DFT-r2SCAN predicts that orthorhombic SrMg2Ti2O7 (Imm2) (P = 12 GPa) has a mean atomic volume of 10.3 A^3/atom.
SCAN+rVV10 gives cubic AuCoP (F-43m) a mean atomic volume of 14.7 A^3/atom.
MACE-MPA-0 (machine-learned potential) predicts that tetragonal ordered CeMnSi0.25Ge0.75 (I4mm) (P = 20 GPa) has a mean atomic volume of 16.1 A^3/atom.
SCAN+rVV10 gives monoclinic Be2Ge2PBiAs2 (C2) a mean atomic volume of 20.6 A^3/atom.
DFT (LDA) gives trigonal In4NAs2P (P3m1) a mean atomic volume of 23.6 A^3/atom.
MS1 gives tetragonal LiRh2NiC (P4/mmm) a mean atomic volume of 11.8 A^3/atom.
r²SCAN+SOC gives orthorhombic ordered Sn0.4Si0.6 (Imm2) a mean atomic volume of 25.5 A^3/atom.
PET-OMat-S (machine-learned potential) predicts that monoclinic V2Au (C2/m) (-0.8% strain applied along the [001] axis) has a mean atomic volume of 14.9 A^3/atom.
PET-OMat-S (machine-learned potential) predicts that hexagonal Pd2B (P63/mmc) has a mean atomic volume of 12.7 A^3/atom. Experimentally, Pd2B (Pnnm) has a volume of 12.47 Å³/atom (diffraction).
DFT-HSE06 predicts that monoclinic YFeSi2 (C2/m) has a mean atomic volume of 16.0 A^3/atom.
DFT-r2SCAN predicts that Ca2Pt3Rh (R-3m) has a mean atomic volume of 18.3 A^3/atom.
optB86b-vdW predicts that MnP-type NiSi (Pnma) (+3% biaxial strain in the (001) plane) has a mean atomic volume of 12.4 A^3/atom. As measured, unstrained NiSi (Pnma) has a volume of 12.10 Å³/atom (diffraction).
r²SCAN+D3(BJ)-ATM predicts that scheelite-type BiAsO4 has a mean atomic volume of 12.6 A^3/atom. In experiments on it, the volume is 12.58 Å³/atom (diffraction).
MACE-MPA-0 (machine-learned potential) predicts that tetragonal LaCu3Si (P4mm) has a mean atomic volume of 17.4 A^3/atom.
SevenNet-l3i5+D3(BJ) (machine-learned potential) predicts that monoclinic Cs2Rb2Li2BiSb (Pm) (remark: doubtful: it relaxed to a cell whose proportions differ from the given one's by over 8%) has a mean atomic volume of 40.3 A^3/atom.
PET-OMat-S (machine-learned potential) gives hexagonal Ti6AgSn (P-6m2) a mean atomic volume of 17.7 A^3/atom.
DFT-PBEsol gives tetragonal Al3BN2P2 (P-4m2) a mean atomic volume of 12.8 A^3/atom.
HSEsol predicts that rhombohedral ordered Ga0.2In0.8As0.6Sb0.4 (R3m) has a mean atomic volume of 28.9 A^3/atom.
PET-MAD-S 1.6 (machine-learned potential) predicts that tetragonal BeHg3Te4 (P-4m2) has a mean atomic volume of 31.9 A^3/atom.
rVV10 predicts that hexagonal ordered Ti0.75Zr0.25C (P-6m2) has a mean atomic volume of 11.1 A^3/atom.
PET-OMat-S (machine-learned potential) gives orthorhombic Mn2B2Si (Cmmm) ((001) in-plane biaxial strain of -0.8%) a mean atomic volume of 8.7 A^3/atom.
DFT-PBEsol gives BiSO (I4/mmm) a mean atomic volume of 18.5 A^3/atom.
DFT-PBEsol gives tetragonal MnSnN2 (I-42d) (remark: not the ground state) a mean atomic volume of 13.9 A^3/atom.
DFT (LDA) gives monoclinic TiSnS2Se2 (Pm) (P = 6 GPa) a mean atomic volume of 19.2 A^3/atom.